[r²SCAN] KFe2S3 (Cmcm): density = 2.75 g/cm³, cohesive energy = 3.90 eV/atom [lab value: density 3.1 g/cm³ (rasvumite, measured specific gravity)]
[r²SCAN] CrBe2C2 (P63/mmc), no spin: bulk modulus = 260 GPa
[r2SCAN+rVV10] KAgO2 (Cmcm): density = 4.16 g/cm³, energy above competing phases = 27 meV/atom, cohesive energy = 3.24 eV/atom
[r²SCAN] Mn3Se2S (Cmcm): formation energy = -0.97 eV/atom
[r²SCAN] double perovskite La2CuIrO6 (P21/c): magnetic moment = 0.20 μB/atom
[r²SCAN] Ba2GaNbO6 (Fm-3m), no spin: volume = 13.1 Å³/atom
[rev-vdW-DF2] vacancy-ordered double perovskite Cs2ZrBr6 (Fm-3m): volume = 35.0 Å³/atom
[GGA-PBE] chalcostibite CuSbS2 (Pnma): formation energy = -0.26 eV/atom [lab value: formation enthalpy -127 kJ/mol (at 298 K, by electromotive force measurements)]
[r²SCAN] PbIF (Pnma): electronic permittivity by r2SCAN = 5.34
[LDA] SiPN3 (Cc): density = 3.03 g/cm³
[r2SCAN+rVV10] Cu2Hg3S4 (P-1): formation energy = -0.20 eV/atom
[r2SCAN+rVV10] CsBaNb2Se6 (P-6m2): share of Se p in the states at the Fermi level = 63 %
[GGA-PBE] CoFeO3 (R3c): magnetic moment = 0.00 μB/atom
[GGA-PBE] LaSeBr (Pnma): formation energy = -1.95 eV/atom
[r²SCAN] CeNi4Hg (F-43m): formation energy = -0.30 eV/atom
[r2SCAN+rVV10] Tl2S (P31m): formation energy = -0.42 eV/atom [lab value: Tl2S (anti-CdI2 type): formation enthalpy -97 kJ/mol]
[r2SCAN+rVV10] AgHgSBr (Pmma): volume = 26.1 Å³/atom [lab value: volume 26.49 Å³/atom (diffraction)]
[r2SCAN+D4] wurtzite LiBr: volume = 24.7 Å³/atom [lab value: LiBr (Fm-3m): volume 20.81 Å³/atom (diffraction)]
[r2SCAN+U] Cs2VF4 (I4/mmm): largest atomic moment = 2.27 μB, magnetisation = 0.00 T, lead of parallel spins over the best other order = -17 meV per magnetic atom
[r2SCAN+rVV10] Cs2MgNiH6 (I4/mmm): volume = 13.9 Å³/atom
[r²SCAN] EuGe2 (P-3m1): formation energy = -0.61 eV/atom
[r²SCAN] KNaV2O6 (C2): formation energy = -2.50 eV/atom
[r2SCAN+rVV10] CoMnS2 (Pmc21): computed least direct gap = 0.46 eV
[HSE] AgYS2 (Fd-3m): computed band gap = 2.83 eV
[r²SCAN] perovskite-type NdRh3B (remark: 4f moments left out; the magnetic order is undecided): largest atomic moment = 0.23 μB, magnetisation = 0.10 T, size of the spin polarisation at Fermi level = 18 %, lead of parallel spins over the best other order = 3 meV per magnetic atom [lab value: saturation moment per atom 0.46 μB (polycrystal, magnetization at 2 K in 120 kOe)]
[r2SCAN+rVV10] ZrI2 (R3m): density = 6.18 g/cm³, energy above competing phases = 24 meV/atom, cohesive energy = 3.99 eV/atom
[r2SCAN0] Sr2CaF6 (Immm): formation energy = -4.31 eV/atom
[GGA-PBE] NaClO2 (C2/c): formation energy = -0.64 eV/atom [lab value: formation enthalpy -307.02 kJ/mol (298 K)]
[r2SCAN+U+rVV10] MnVO3 (P-1): volume = 10.5 Å³/atom
[r2SCAN+rVV10] CsAg2I3 (P-4m2): magnetic moment = 0.00 μB/atom
[r2SCAN+rVV10] Ca3Sb2 (P-3m1): volume = 33.3 Å³/atom
[PBEsol+U+V (U and V by linear response)] CaFeO2 (I41/amd), element: Fe: largest moment of an atom by PBEsol+U+V = 3.39 μB